- rhombohedral SrPbF4 (R-3m): PET-MAD-S 1.6 (machine-learned potential) formation energy -3.44 eV per atom
- trigonal platinum diantimonide (P-3m1): LAK (remark: doubtful: it includes the strain energy of another functional's geometry) formation energy -0.30 eV per atom; vs expt.: PtSb2 (Pa-3): formation enthalpy -161 kJ/mol (at 298 K, by direct synthesis calorimetry)
- cubic PbNaI3 (Pm-3m): MACE-MPA-0+D3(BJ) (machine-learned potential) formation energy -0.93 eV per atom
- VMoBr6 (P-31m): PET-OMat-S (machine-learned potential) (remark: doubtful: it includes the strain energy of another functional's geometry) formation energy -0.88 eV per atom
- RuCoPtSi6 (Imm2): PBEsol formation energy -0.48 eV per atom
- trigonal TiHf2Ba3O9 (P-3m1): MACE-MPA-0 (machine-learned potential) formation energy -3.42 eV per atom
- hexagonal Cd2La (P6/mmm): r2SCAN formation energy -0.42 eV per atom
- AlCl3 (Cmcm): PBEsol (remark: doubtful: it includes the strain energy of another functional's geometry) formation energy -1.46 eV per atom; vs expt.: AlCl3 (C2/m): formation enthalpy -706 kJ/mol (298 K)